Simulation summary

Q: What does PET-OMAD-S (machine-learned potential) give for LiSbSe2 in Cm (-3% biaxial strain in the (001) plane)?
A: The V/N is 22.1 Å³/atom.

Task: estimate the WC result for Hg3Cd3SSe5 in P3m1.
Answer: V/N 27.6 Å³/atom

Q: What does LDA give for PtMgSr3O6 in R-3c (-0.8% uniaxial strain along [1-100])?
A: The V/N is 12.9 Å³/atom.
As measured, unstrained PtMgSr3O6 (R-3c) has a volume of 13.56 Å³/atom (293 K, diffraction).

Q: What does PET-MAD-S 1.6 (machine-learned potential) give for 2H-Si0.5Ge0.5 (-0.75% uniaxial strain along [1-100])?
A: The V/N is 21.3 Å³/atom.

Task: estimate the PBE result for BiCs2PO4 in C2.
Answer: V/N 23.9 Å³/atom

Q: What does PBEsol give for ScBiH6 in Fm-3m?
A: The V/N is 16.6 Å³/atom.

Task: estimate the r²SCAN result for tetragonal perovskite NbKO3 (-2.25% uniaxial strain along [110]).
Answer: V/N 12.9 Å³/atom
When unstrained NbKO3 (P4mm) is measured, the volume is 12.98 Å³/atom (diffraction).

Task: estimate the PBEsol result for Pt in Fm-3m.
Answer: V/N 15.0 Å³/atom
When it is measured, the volume is 15.08 Å³/atom (diffraction).

Task: estimate the WC result for monoclinic SnCu2S3 (-1.2% biaxial strain in the (001) plane).
Answer: V/N 19.6 Å³/atom
When unstrained SnCu2S3 (Cc) is measured, the volume is 20.11 Å³/atom (diffraction).

Task: estimate the PBE result for Cu2CaO2 in I41/amd (+0.8% uniaxial strain along [110]).
Answer: V/N 13.6 Å³/atom

Q: What does PBEsol give for Zn2La in P6/mmm?
A: The V/N is 21.4 Å³/atom.
When Zn2La (Imma) is measured, the volume is 23.00 Å³/atom (diffraction).

Task: estimate the RPBE result for AlGa2LuO6 in Cm (at 3 GPa).
Answer: V/N 12.3 Å³/atom

Task: estimate the r²SCAN result for W2MoSi6 in C222.
Answer: V/N 13.3 Å³/atom

Q: What does PBEsol give for Cu2SrGe2 in I4/mmm?
A: The V/N is 18.0 Å³/atom.

Q: What does PBEsol give for ScLu2YO6 in R3 (-0.5% biaxial strain in the (11-20) plane)?
A: The V/N is 13.9 Å³/atom.

Q: What does PBEsol give for Sc3BAl2N6 in Amm2?
A: The V/N is 11.0 Å³/atom.

Q: What does MACE-MPA-0 (machine-learned potential) give for TiHfSr2O6 in P4/mmm?
A: The V/N is 13.2 Å³/atom.

Q: What does LDA give for NaLiGe2Ta2O10 in C2 (at 4 GPa)?
A: The V/N is 11.5 Å³/atom.

Task: estimate the r²SCAN result for ordered Sc0.25Al0.75N in Pm-3m (at 8 GPa).
Answer: V/N 8.9 Å³/atom

Task: estimate the r²SCAN result for D03 GaFe3.
Answer: V/N 12.1 Å³/atom
As measured, GaFe3 (Pm-3m) has a volume of 12.45 Å³/atom (diffraction).

Task: estimate the PET-OMAD-S (machine-learned potential) result for ordered Ta0.5Nb0.5N in Pm.
Answer: V/N 10.7 Å³/atom

Task: estimate the PW91 result for TaYO4 in P-4m2 (at 6 GPa).
Answer: V/N 11.2 Å³/atom
Experimentally, TaYO4 (P2/c) at ambient pressure has a volume of 12.25 Å³/atom (diffraction).

Task: estimate the PBE result for Al4CaSrSi4 in P2/m (-3% biaxial strain in the (001) plane).
Answer: V/N 21.0 Å³/atom

Task: estimate the LDA result for MgZnSe2 in P63mc (+3.6% biaxial strain in the (0001) plane).
Answer: V/N 24.5 Å³/atom

Task: estimate the GFN1-xTB (tight binding) result for ordered InP0.5As0.5 in P-4m2 (+0.5% biaxial strain in the (001) plane).
Answer: V/N 27.3 Å³/atom

Task: estimate the PBEsol result for ordered Cd0.5Zn0.5Se in P3m1.
Answer: V/N 25.2 Å³/atom

Q: What does WC give for SnAuMgLi in F-43m?
A: The V/N is 18.2 Å³/atom.
Measurements on SnAuMgLi (F-43m) find a volume of 16.89 Å³/atom (diffraction).

Task: estimate the PBE result for SnSrO3 in Imma.
Answer: V/N 13.7 Å³/atom
Measurements on SnSrO3 (Pnma) find a volume of 13.13 Å³/atom (diffraction).

Q: What does PET-MAD-S 1.6 (machine-learned potential) give for TiZr2HfO8 in Pm (+2.4% biaxial strain in the (001) plane)?
A: The V/N is 11.7 Å³/atom.

Task: estimate the SevenNet-0 (machine-learned potential) result for Sn2GeSiO8 in Cmm2 (-4.5% uniaxial strain along [001]).
Answer: V/N 10.5 Å³/atom

Task: estimate the r²SCAN result for rock salt SrSe.
Answer: V/N 30.9 Å³/atom
Experimentally, SrSe (Fm-3m) has a volume of 30.23 Å³/atom (diffraction).

Task: estimate the PBE+U result for LiV3Zn2O8 in C2/m.
Answer: V/N 10.8 Å³/atom